- NiAg (R-3m): EAM (force field) (remark: without LO-TO splitting) top optical phonon 225 cm⁻¹
- 2H-indium monoarsenide: DFT-LDA (remark: without LO-TO splitting) top optical phonon 222 cm⁻¹ [experiment: InAs (P63mc): highest zone-centre phonon 217.2 cm⁻¹ (nanostructure, 78 K, Raman scattering)]
- Hf<sub>2</sub>SiN<sub>4</sub> (Fd-3m): r2SCAN0 computed smallest direct gap 1.014 eV
- MoSTe (R3m): PBE+D3(BJ) lowest optical phonon at the zone centre (negative if imaginary) 162.4 cm⁻¹
- pilsenite (Bi4Te3) (R-3m), -1.5% biaxial strain in the (0001) plane: DFT-LDA volume 33 Å³ per atom [experiment: unstrained Bi4Te3 (R-3m): volume 34.22 Å³/atom (diffraction)]
- La<sub>2</sub>Ni<sub>2</sub>Cu<sub>4</sub>P<sub>5</sub> (I4/mmm): DFT (PBE) largest spin moment on one atom 0.000 μB
- MoRe<sub>3</sub> (P-6m2): DFT (PBEsol) computed band gap 0.0 eV
- WSiC<sub>2</sub> (P6<sub>3</sub>mc), -3% uniaxial deformation along [11-20]: DFT (PBE) lattice constant a 3.109 Å, lattice constant c 11.31 Å, density 8.445 g/cm³, mean distance to the nearest neighbour 1.926 Å, shortest distance from W to its first shell of neighbours 2.022 Å, longest distance from W to its first shell of neighbours 2.140 Å
- ZrMoP<sub>2</sub> (Imm2), +1% uniaxial deformation along [001]: PET-OMAD-S (machine-learned potential) energy relative to the unstrained cell 0.875 meV/atom, uniaxial stress, positive in tension 1.732 GPa
- romarchite (tin(II) oxide), biaxially strained by +1.6% in the (001) plane, cell otherwise fixed: PBE+D3(BJ) computed smallest direct gap 1.900 eV [experiment: unstrained SnO (P4/nmm): smallest direct gap 2.5 eV]
- In<sub>5</sub>GaBi<sub>6</sub> (P-4m2): DFT (PBEsol) energy of formation 0.0 eV per atom
- Fe<sub>2</sub>PtNi (Cmmm): DFT (PBEsol) longest distance from Fe to its first shell of neighbours 2.608 Å